Computed values

* W3Mo2CrN6 (space group #12), +1.2% biaxial strain in the (001) plane: MACE-MPA-0 (machine-learned potential) strain energy per atom 5.623 meV atom⁻¹, mean in-plane stress σ_∥ (positive = tensile) 7.551 GPa
* NiO (space group R-3m): LDA+U average volume per atom 8.6 Å^3/atom [observed: NiO (Fm-3m): volume = 9.11 Å³/atom (diffraction)]
* AgAlTe2 (space group P-3m1), -1.5% biaxial strain in the (0001) plane: rSCAN density of states within about 0.2 eV of the Fermi energy 0.117 states/eV per atom
* LuBa2Cu3O6 (space group #123), +1.6% uniaxial strain along [001]: PW91 average volume per atom 15.3 Å^3/atom [observed: unstrained LuBa2Cu3O6 (P4/mmm): volume = 14.55 Å³/atom (diffraction)]
* HfNbO4 (space group #14): SevenNet-0 (machine-learned potential) frequency of the lowest Γ-point optical mode (negative values denote imaginary frequencies) 34.26 cm⁻¹
* FeCoPtNi (space group #47), -1% biaxial strain in the (001) plane: PET-OMat-S (machine-learned potential) average volume per atom 12.3 Å^3/atom
* GeSi13 (space group #146): r²SCAN average volume per atom 20.3 Å^3/atom
* ScAl2F9 (space group #123): PBEsol directional harmonic mean hole mass ⟨1/m_h*⟩⁻¹ 2.724 m_e
* CoPd (space group R-3m), at 1.5 GPa: PBEsol cell parameter a 2.631 Å, c-axis length 12.65 Å, ρ_calc 10.86 g/cm^3, mean distance to the closest neighbouring atom 2.599 Å, shortest bond length from Pd to its first coordination sphere 2.599 Å, maximum distance from Pd to its first-shell neighbors 2.631 Å
* SnSe, 2D slab: LDA VBM depth below vacuum 4.47 eV
* body-centered tetragonal In: PBEsol density of states within about 0.2 eV of the Fermi energy 0.455 states/eV per atom, mean magnitude of the group velocity on the Fermi surface 15.06 10⁵ m/s, elastic constant C11 41.82 GPa, elastic constant C12 42.78 GPa, elastic constant C13 46.54 GPa, elastic constant C33 43.35 GPa [observed: C11 = 45.4 GPa (body-centered tetragonal, single crystal, 298 K, adiabatic), C12 = 40.06 GPa (bct, single crystal, 300 K), C13 = 40.4 GPa (tetragonal, single crystal, 300 K, adiabatic), C33 = 44.4 GPa (single crystal, 293 K)]
* HfWN (space group #8): PET-MAD-S 1.6 (machine-learned potential) frequency of the lowest Γ-point optical mode (negative values denote imaginary frequencies) 87.66 cm⁻¹
* wurtz-stannite Li2CdSnS4: revPBE calculated lowest direct bandgap 2.162 eV [observed: band gap = 3.26 eV (orthorhombic)]
* ZrCuSi2 (space group #129): revTPSS density of states within about 0.2 eV of the Fermi energy 0.388 states/eV per atom
* TaVMo2Se8, sheet: PBE mean distance to the closest neighbouring atom 2.531 Å, vertical distance between the top and bottom atoms 3.352 Å, cell parameter a 6.723 Å, b-axis lattice constant 11.70 Å, mean distance d_avg of the 6 nearest atoms from the V site 2.515 Å
* c-HfO2: PBE bulk elastic modulus 255 GPa [observed: HfO2 (PbCl2 type, Pnma): bulk modulus = 340 GPa]